| Formula | Space group | System | lab value | Method | Remark | Result |
|---|---|---|---|---|---|---|
| LuBi2O4Cl | P4/mmm | - | - | DFT-HSE06 | - | calculated widest gap near the Fermi level 2.471 eV; calculated gap between filled and empty levels 2.471 eV |
| InAlGaScO6 | R3 | Hg-on-Al substitution, 1 in 4 | - | rVV10 | - | calculated widest gap near the Fermi level 2.246 eV; calculated gap between filled and empty levels 0.000 eV |
| ZrSe2 | - | P-on-Se substitution in a sheet, 7.14% P | - | RPBE | - | calculated widest gap near the Fermi level 0.325 eV; calculated gap between filled and empty levels 0.000 eV |
| GaSb-I | - | - | band gap = 0.72 eV (sphalerite, at Γ) | DFT-r2SCAN | - | calculated widest gap near the Fermi level 0.382 eV; calculated gap between filled and empty levels 0.382 eV |
| ScMgSe2I | I-4m2 | Zr-on-Sc substitution, 1 in 5 | - | WC | doubtful: the moment doesn't fit the electron count, so bands are partly filled on this k-mesh | calculated widest gap near the Fermi level 1.589 eV; calculated gap between filled and empty levels 0.000 eV |
| TlGeI3 | Cmcm | - | - | DFT-r2SCAN | - | calculated widest gap near the Fermi level 1.866 eV; calculated gap between filled and empty levels 1.866 eV |
| ordered Ge0.5Si2.5N4 | Pm | neutral vacancy on the N sublattice (site 5 of 8), 28-atom cell | - | DFT-PBE | - | calculated widest gap near the Fermi level 1.382 eV; calculated gap between filled and empty levels 0.000 eV |
| SiCO4 | C2221 | Ga substituting for C, 1 in 4 | - | DFT-PBE | - | calculated widest gap near the Fermi level 5.952 eV; calculated gap between filled and empty levels 0.000 eV |
| AlGaPAs | P3m1 | S-on-As substitution, 1 in 9 | - | DFT-r2SCAN | - | calculated widest gap near the Fermi level 1.654 eV; calculated gap between filled and empty levels 0.000 eV |
| BiSb3Te6 | Cm | neutral Te vacancy (site 6 of 6), 30-atom cell | undoped BiSb3Te6 (alloy, R-3m): band gap = 0.17 eV (FTIR absorption edge) | DFT (LDA) | - | calculated widest gap near the Fermi level 0.279 eV; calculated gap between filled and empty levels 0.279 eV |
| rhombohedral NbNaO3 | R3c | Hf-on-Nb substitution, 1 in 6 | undoped NbNaO3 (Pbcm): band gap = 3.4 eV (approximate typical value) | PBE0 | - | calculated widest gap near the Fermi level 3.665 eV; calculated gap between filled and empty levels 0.566 eV; largest spin moment on one atom 0.169 μB |
| SnGe2N4 | P21/m | Al-on-Ge substitution (site 2 of 2), 1 in 8 | - | DFT-r2SCAN | - | calculated widest gap near the Fermi level 1.380 eV; calculated gap between filled and empty levels 0.000 eV |
| zinc-blende BP | F-43m | neutral B-on-P antisite, 54-atom cell | undoped BP (zincblende, F-43m): band gap = 2.1 eV (300 K) | DFT-PBE | - | calculated widest gap near the Fermi level 1.065 eV; calculated gap between filled and empty levels 0.000 eV |
| YAgCs2Br6 | Fm-3m | neutral H interstitial, 30-atom cell | - | PBE0 | - | calculated widest gap near the Fermi level 4.589 eV; calculated gap between filled and empty levels 4.589 eV; net spin moment of the cell 1 μB; largest spin moment on one atom 0.777 μB |
| Al2Ga2PAs3 | P-4m2 | Se-on-P substitution, 1 in 4 | - | AM05 | - | calculated widest gap near the Fermi level 1.037 eV; calculated gap between filled and empty levels 0.000 eV |
| SnGeSiN4 | Imma | Sb-on-Ge substitution, 1 in 4 | - | revPBE | - | calculated widest gap near the Fermi level 1.687 eV; calculated gap between filled and empty levels 0.000 eV |
| Al3P2As | P1 | neutral vacancy on the P sublattice (site 4 of 4), 24-atom cell | - | HSE06+D3(BJ) | - | calculated widest gap near the Fermi level 0.635 eV; calculated gap between filled and empty levels 0.000 eV |
| SnSiS4 | P-4m2 | neutral S vacancy (next to 2 Sn), 24-atom cell | - | DFT-HSE06 | - | calculated widest gap near the Fermi level 0.670 eV; calculated gap between filled and empty levels 0.670 eV |
| ZnMgSi2O6 | R3 | - | - | DFT (LDA) | - | calculated widest gap near the Fermi level 4.849 eV; calculated gap between filled and empty levels 4.849 eV |
| Zn2MgO3 | P3m1 | - | Zn2MgO3 (alloy, P63mc): band gap = 3.99 eV (film, optical transmission) | LDA+U | - | calculated widest gap near the Fermi level 1.766 eV; calculated gap between filled and empty levels 1.766 eV |
| Ga6SeS5 | - | Zn-on-Ga substitution (site 3 of 6) in a sheet, 1 in 18 | - | DFT (LDA) | - | calculated widest gap near the Fermi level 1.768 eV; calculated gap between filled and empty levels 0.000 eV |
| Al5P2As2Sb | Imm2 | - | - | DFT-r2SCAN | - | calculated widest gap near the Fermi level 1.221 eV; calculated gap between filled and empty levels 1.221 eV |
| ordered Ga1.5Al0.5O3 | R3 | neutral Al-on-Ga antisite (site 3 of 3), 40-atom cell | Ga1.5Al0.5O3 (alloy, monoclinic beta, C2/m): band gap = 5.15 eV (film, XPS energy loss onset) | HSE06@PBE | - | calculated widest gap near the Fermi level 4.751 eV; calculated gap between filled and empty levels 4.751 eV |
| ordered HfS1.5Se0.5 | P3m1 | neutral vacancy on the S sublattice (site 2 of 3), 24-atom cell | - | HSEsol | doubtful: the moment doesn't fit the electron count, so bands are partly filled on this k-mesh | calculated widest gap near the Fermi level 0.505 eV; calculated gap between filled and empty levels 0.000 eV; net spin moment of the cell 1.5 μB; largest spin moment on one atom 0.191 μB |
| Li2ZnOSe | P4/mmm | - | - | DFT-HSE06 | - | calculated widest gap near the Fermi level 1.248 eV; calculated gap between filled and empty levels 1.248 eV |
| NiO | R-3m | - | band gap = 4.0 eV (powder, O K-edge x-ray emission and absorption) | DFT-r2SCAN | - | calculated widest gap near the Fermi level 2.416 eV; calculated gap between filled and empty levels 2.416 eV |
| Be2CaCS | P3m1 | P-on-S substitution, under +1.2% of biaxial strain in the (0001) plane (on the ordered crystal's own axes), 1 in 6 | - | DFT-PBEsol | - | calculated widest gap near the Fermi level 1.083 eV; calculated gap between filled and empty levels 0.000 eV |
| Al2YInN4 | P-42m | neutral Al-on-Y antisite, 32-atom cell | - | DFT-PBE | - | calculated widest gap near the Fermi level 1.275 eV; calculated gap between filled and empty levels 1.275 eV |
| Bi2Sb2STe5 | Cm | - | - | HSE06@PBE | - | calculated widest gap near the Fermi level 0.540 eV; calculated gap between filled and empty levels 0.540 eV |
| ordered Ga0.6Al0.4As | P1 | - | Ga0.6Al0.4As (alloy, F-43m): band gap = 1.92 eV (film, 296 K, band-edge photoluminescence peak energy, composition by AES) | DFT-HSE06 | - | calculated widest gap near the Fermi level 1.651 eV; calculated gap between filled and empty levels 1.651 eV |
| SrMg2N2 | P-3m1 | neutral Sr interstitial, 30-atom cell | - | B3LYP | - | calculated widest gap near the Fermi level 2.478 eV; calculated gap between filled and empty levels 0.326 eV; largest spin moment on one atom 0.000 μB |
| ordered Sb2S1.5Se1.5 | Pm | As-on-Se substitution (site 3 of 6), 8.33% As | Sb2S1.5Se1.5 (alloy, Pnma): band gap = 1.33 eV (nanostructure, optical absorption) | DFT (LDA) | - | calculated widest gap near the Fermi level 0.690 eV; calculated gap between filled and empty levels 0.000 eV |